Computed values

compound  symmetry  case  theory  remark  result  observed
SrPdCl6  R-3, no. 148  -  DFT-r2SCAN  -  electron band mass 2.31 m_e  -
NdOBiS2  P4/nmm, no. 129  -  HSE06+D3(BJ)  -  largest atomic spin magnetic moment 2.831 Bohr magnetons  -
MnFe2Pd2Ni7  Pmm2  -1.5% biaxial strain in the (001) plane  DFT-PBEsol  -  density of electronic states g(E) within roughly 0.4 eV on either side of the Fermi level 0.863 states/eV per atom; electron spin polarization in an energy window around E_F -37.03 %; largest atomic spin magnetic moment 3.301 Bohr magnetons; ΔE vs. the undeformed cell 4.450 meV atom⁻¹; avg. in-plane stress (+ = tension) -4.244 GPa  -
Sc4Ir3Pd  Cmmm, no. 65  -  DFT-r2SCAN  -  density of electronic states g(E) within roughly 0.2 eV on either side of the Fermi level 0.331 states/eV per atom  -
CsICl6  R-3, no. 148  -  DFT-HSE06  -  computed direct gap E_g,dir 3.351 eV; median ħω of optical transitions 5.856 eV  -
TiNi2In  P4/mmm, no. 123  -  BEEF-vdW  -  average volume per atom 14.9 Å³/atom  -
Nb2ZrSe4Te2  P-3m1  -  HSE06+D3(BJ)  -  computed bandgap energy 0.00 eV  -
Ba2Sr4N3H3  C2/m, no. 12  -  DFT-HSE06  -  average volume per atom 20.7 Å³/atom  -
ordered MgSi0.5Ge0.5PAs  C2, no. 5  C2 ordering, 50% unlike pairs  MS1  doubtful: it includes the strain energy of another functional's geometry  ΔH_f -0.39 eV/atom  -
Pt2Cu2Al  R-3m, no. 166  -  PET-OMat-S (machine-learned potential)  without LO-TO splitting  highest optical phonon frequency at Γ 316 cm-1  -
Cu2MnGeS4  I-42m, no. 121  (001)-plane biaxial strain: +2%, cell clamped out of plane  DFT-PBEsol  -  reflectance at 589 nm 33.51 %; real refractive index (589 nm) 3.349; imaginary part of the refractive index at 589 nm 1.110; real refractive index (193 nm) 2.047; imaginary part of the refractive index at 193 nm 1.504  -
Y3Sc3B2N8  R3m  -  HISS+SOC  -  computed bandgap energy 1.33 eV  -
Au2AgCo2Zn2  C2/m, no. 12  -  DFT-r2SCAN  -  net magnetization 0.50 μB/atom  -
TiCoSn  P-62m, no. 189  -  PET-OMat-S (machine-learned potential)  -  average volume per atom 15.9 Å³/atom  TiCoSn (F-43m): volume = 17.97 Å³/atom (diffraction)
TaNiGa  Cmcm  -2% biaxial strain in the (010) plane  DFT-r2SCAN  -  density of electronic states g(E) within roughly 0.2 eV on either side of the Fermi level 0.421 states/eV per atom; ΔE vs. the undeformed cell 7.396 meV atom⁻¹; avg. in-plane stress (+ = tension) -4.089 GPa  -
Sr4Si3O10  I4/mmm  -  DFT-HSE06  -  computed direct gap E_g,dir 5.924 eV  -
Sr3Bi2Se4Te2  R-3m, no. 166  -  r2SCAN+D4  -  electron band mass 0.21 m_e  -
C20H13Br2As  P-1  -  r2SCAN+D4  -  computed direct gap E_g,dir 3.264 eV  -
RbKNaAs  P6_3mc, no. 186  -  DFT-r2SCAN  without LO-TO splitting  highest optical phonon frequency at Γ 159 cm-1  -
Be3ZnSTe3  R3m, no. 160  -  DFT-HSE06  -  average volume per atom 21.7 Å³/atom  -
ordered NiSn0.25Si0.75  Cmm2, no. 35  cell parameters taken from Ni4GeSi3  DFT-HSE06  -  computed bandgap energy 0.00 eV  -
Al3PtCu  R3m  at 2.5 GPa  DFT-PBEsol  -  density of electronic states g(E) within roughly 0.2 eV on either side of the Fermi level 0.336 states/eV per atom  -
Ge3Sn4C5  P3m1, no. 156  -  DFT-HSE06  -  computed bandgap energy 0.00 eV  -
SrSbAsO6  P-31m, no. 162  -  AM05  -  electron band mass 0.52 m_e  -